DFT results

When Al (external pressure of 15 GPa) is calculated with r2SCAN, the DOS within ~0.2 eV of E_F is 0.304 states/eV per atom, the average Fermi velocity is 15.96 10⁵ m/s, the free-carrier plasma energy averaged over all directions is 12.53 eV and the directionally averaged resistivity–mean free path product is 5.505 10⁻¹⁶ Ω m². Measurements on Al (Fm-3m) at ambient pressure find a plasma energy of 15.1 eV (Drude plasma energy) and a product of resistivity and mean free path of 7.6 10⁻¹⁶ Ω m² (single crystal, by Fuchs' model, residual resistivity against thickness).
We ran PBE on BiS2Tl (space group R-3m) and found that its electron effective mass m* is 0.16 mₑ.